r2SCAN predicts that Ruddlesden-Popper Ba2SnO4 (space group I4/mmm) (+2% uniaxial strain along [110]) (remark: without LO-TO splitting) has a highest zone-center phonon of 581 cm-1. PBEsol gives Ag2AuSc (space group P4mm) (remark: without LO-TO splitting) a highest zone-center phonon of 212 cm-1. r2SCAN predicts that ordered Ca0.8Ba0.2Te (space group I4/mmm) (remark: without LO-TO splitting) has a highest zone-center phonon of 195 cm-1. rVV10 predicts that antimonselite (Sb2Se3) (+2% uniaxial strain along [001], other dimensions held) (remark: without LO-TO splitting) has a highest zone-center phonon of 207 cm-1. As measured, unstrained Sb2Se3 (orthorhombic Pbnm, Pnma) has a highest zone-centre phonon of 213.3 cm⁻¹ (single crystal, Raman spectroscopy). rVV10 predicts that BiAsSeTe2 (space group R-3m) (on the lattice of BiSbSeTe2) (remark: without LO-TO splitting) has a highest zone-center phonon of 169 cm-1. PET-OMat-S (machine-learned potential) predicts that VTi3Si4 (space group Pmmm) (remark: without LO-TO splitting) has a highest zone-center phonon of 398 cm-1. PBEsol predicts that BiNa3S4 (space group I-42m) (on the lattice of Ag3BiS4) (remark: without LO-TO splitting) has a highest zone-center phonon of 368 cm-1. r2SCAN predicts that CdSnTeO6 (space group P312) (remark: without LO-TO splitting) has a highest zone-center phonon of 684 cm-1. r2SCAN gives Al2Ga3InAs6 (space group Pmm2) (remark: without LO-TO splitting) a highest zone-center phonon of 372 cm-1. PBEsol predicts that BiPbPtO6 (space group P312) (+2.4% biaxial strain in the (0001) plane) (remark: without LO-TO splitting) has a highest zone-center phonon of 548 cm-1. PET-OMat-S (machine-learned potential) gives Hf3B4 (space group Immm) (remark: without LO-TO splitting) a highest zone-center phonon of 704 cm-1. r2SCAN gives In3Ni2 (space group P-3m1) (+1.6% uniaxial strain along [11-20]) (remark: without LO-TO splitting) a highest zone-center phonon of 211 cm-1. PBEsol predicts that InGa3PBi3 (space group Pmm2) (on the lattice of InGa3PSb3) (remark: without LO-TO splitting) has a highest zone-center phonon of 298 cm-1. rVV10 predicts that PbO (space group Pnma) (-3% biaxial strain in the (100) plane, other dimensions held) (remark: without LO-TO splitting) has a highest zone-center phonon of 473 cm-1. PET-OMat-S (machine-learned potential) gives VZr3Ta2N6 (space group P-6m2) (remark: without LO-TO splitting) a highest zone-center phonon of 646 cm-1. r2SCAN predicts that Sb3GaN4 (space group P3m1) (remark: without LO-TO splitting) has a highest zone-center phonon of 715 cm-1. HSE06 predicts that Pd5Ta (space group Cmmm) (remark: without LO-TO splitting) has a highest zone-center phonon of 217 cm-1. MACE-MPA-0 (machine-learned potential) predicts that AlRuSr2O6 (space group Fm-3m) (+1% biaxial strain in the (001) plane) (remark: not the ground state; without LO-TO splitting) has a highest zone-center phonon of 723 cm-1. r2SCAN predicts that Ga5InAs3Sb3 (space group P3m1) (+2.4% biaxial strain in the (0001) plane) (remark: without LO-TO splitting) has a highest zone-center phonon of 249 cm-1. PBEsol gives ordered Sn0.5Si0.5Se2 (space group I-4) (remark: without LO-TO splitting) a highest zone-center phonon of 423 cm-1. PBEsol gives antiperovskite Mg3NSb (remark: without LO-TO splitting) a highest zone-center phonon of 452 cm-1. r2SCAN predicts that CdLiNaO2 (space group P3m1) (remark: without LO-TO splitting) has a highest zone-center phonon of 503 cm-1. PBEsol predicts that W2TaMo2N5 (space group P3m1) (remark: without LO-TO splitting) has a highest zone-center phonon of 560 cm-1. PBEsol predicts that thenardite-type Ag2SO4 (remark: without LO-TO splitting) has a highest zone-center phonon of 1053 cm-1.